{"formula": "BAl₂P₂As", "sg": "I4̄m2, no. 119", "xc": "DFT-PBEsol", "average electron effective mass [m0]": 0.31}
{"formula": "rock-salt BaS", "case": "+1.5% (111) biaxial strain", "xc": "revPBE", "average electron effective mass [m0]": 0.46}
{"formula": "cubic BAs", "xc": "DFT-PBEsol", "average electron effective mass [m0]": 0.29}
{"formula": "ScAlN₂", "sg": "P4/mmm, no. 123", "case": "+3.6% axial strain in the [110] direction", "xc": "DFT-PBEsol", "average electron effective mass [m0]": 0.23}
{"formula": "CdHgSSe", "sg": "P3m1, no. 156", "xc": "r2SCAN+D3(BJ)", "average electron effective mass [m0]": 0.04}
{"formula": "HfSiC₂", "sg": "P3m1, no. 156", "case": "-2.4% axial strain in the [11̄00] direction", "xc": "DFT-PBEsol", "remark": "doubtful", "average electron effective mass [m0]": 0.37}
{"formula": "LiBeSb", "sg": "P4/nmm, no. 129", "xc": "DFT (LDA)", "remark": "doubtful", "average electron effective mass [m0]": 0.68}
{"formula": "VCoSi", "sg": "F4̄3m, no. 216", "xc": "DFT-PBEsol", "average electron effective mass [m0]": 0.33}
{"formula": "ScCl₃", "sg": "Pm3̄m, no. 221", "xc": "DFT-r2SCAN", "remark": "doubtful", "average electron effective mass [m0]": 0.84}
{"formula": "wurtzite CdS", "sg": "P63mc", "case": "at 6 GPa", "xc": "PW91", "average electron effective mass [m0]": 0.14, "expt.": "CdS (P63mc) at ambient pressure: electron mass = 0.2 m_e (300 K)"}
{"formula": "B₄SbP₃", "sg": "P4̄3m, no. 215", "xc": "DFT-PBEsol", "average electron effective mass [m0]": 0.29}
{"formula": "rock-salt CaS", "case": "-1.2% axial strain in the [001] direction", "xc": "PBE+D3(BJ)", "remark": "doubtful", "average electron effective mass [m0]": 0.41}
{"formula": "B3 BeTe", "case": "-1% axial strain in the [111] direction", "xc": "TASK", "average electron effective mass [m0]": 0.35}
{"formula": "Zn₂STe", "sg": "R3m, no. 160", "case": "-1.5% axial strain in the [0001] direction", "xc": "PBE+U", "average electron effective mass [m0]": 0.14}
{"formula": "wurtzite ZnS", "case": "at a pressure of 5 GPa", "xc": "PBE+D3", "average electron effective mass [m0]": 0.19, "expt.": "ZnS (P63mc) at ambient pressure: electron mass = 0.28 m_e (experimental value quoted from Madelung's 1992 compilation)"}
{"formula": "ScInGaN₃", "sg": "P3m1, no. 156", "xc": "DFT-PBE", "average electron effective mass [m0]": 0.17}
{"formula": "NaLiCo₂O₄", "sg": "R3̄m, no. 166", "case": "1:1 superlattice", "xc": "DFT-PBE", "average electron effective mass [m0]": 1.31}
{"formula": "hexagonal La₂O₂S", "xc": "DFT (LDA)", "remark": "doubtful", "average electron effective mass [m0]": 0.96}
{"formula": "KS3Br", "sg": "R3m", "xc": "PBEsol+D3(BJ)", "remark": "doubtful", "average electron effective mass [m0]": 1.62}
{"formula": "TiSiC2", "sg": "P3m1", "xc": "GLLB-SC", "remark": "doubtful", "average electron effective mass [m0]": 0.35}
{"formula": "cubic Rb₂S", "case": "+1.5% axial strain in the [001] direction", "xc": "DFT-PBEsol", "average electron effective mass [m0]": 0.34}
{"formula": "Sc₃AlN₄", "sg": "I4/mmm, no. 139", "case": "+1% (001) biaxial strain", "xc": "DFT-PBEsol", "remark": "doubtful: the gap is so narrow that the bands may be inverted", "average electron effective mass [m0]": 0.22}
{"formula": "ScYN₂", "sg": "P4/nmm, no. 129", "xc": "DFT-r2SCAN", "remark": "doubtful", "average electron effective mass [m0]": 0.23}
{"formula": "Li₈Te₃S", "sg": "Pm3̄m, no. 221", "xc": "r2SCAN+D3(BJ)", "average electron effective mass [m0]": 0.35}